compound & space group & case & theory & remark & calculated band gap [eV] & experiment \\
\hline
tetragonal Cs5HF4 & I4/m & - & r2SCAN+D3(BJ)-ATM+SOC & - & 3.7 & - \\
monoclinic Zn3STeSe & Cc & - & TASK & - & 2.7 & - \\
cubic GaPd2Mg(1 1 0) surface & Fm-3m & thickness t = 4.4 Å & r2SCAN meta-GGA & - & 0.0 & - \\
trigonal Pb6Se5Te(10-10) surface & P-3m1 & thickness t = 11.3 Å & HSE06 hybrid DFT & - & 1.2 & - \\
In3GaAs4 & P3m1 & - & HISS+SOC & - & 0.5 & In0.75Ga0.25As (alloy, F-43m): band gap = 0.57 eV (12 K, band-to-band photoluminescence peak) \\
trigonal SnB2O3F2 & P31m & 2D form, 5L & optB86b-vdW & - & 0.0 & bulk SnB2O3F2 (P31m): band gap = 5.1 eV (powder, UV-vis reflectance) \\
Hf4VS8Se2 & Cm & sheet, 2 layers & HISS & - & 1.3 & - \\
tetragonal TlLiSe2(1 1 0) surface & I-42d & thickness t = 6.3 Å & r2SCAN meta-GGA & - & 1.5 & - \\
monoclinic Al2MgGeO6(1 0 0) surface & C2/c & thickness t = 7.9 Å & HSE06 hybrid DFT & - & 4.9 & - \\
monoclinic ordered Ga0.2Al0.8P0.4Sb0.4As0.2 & C2 & - & HSE06 hybrid DFT & - & 1.4 & - \\
monoclinic TaHfSe2Te2 & P2/m & 2D form, 3L & HSE06+D3(BJ) & - & 0.0 & - \\
monoclinic Bi2FeF8(0 0 1) surface & C2/m & thickness t = 8.8 Å & HSE06 hybrid DFT & - & 3.0 & - \\
orthorhombic SrHOI(0 1 0) surface & Pnma & thickness t = 10.5 Å & TASK & doubtful: the result may have an error that comes from the set-up or the analysis & 5.2 & - \\
trigonal PdPt2Se6 & P-31m & 2D form, 1-layer-thick film & DFT-LDA & - & 1.0 & - \\
orthorhombic Al5AuPtSr(1 0 0) surface & Imm2 & thickness t = 10.3 Å & HSE06 hybrid DFT & - & 0.0 & - \\
Hf2ZrZnP & Cmc21 & - & HSE06 hybrid DFT & - & 0.0 & - \\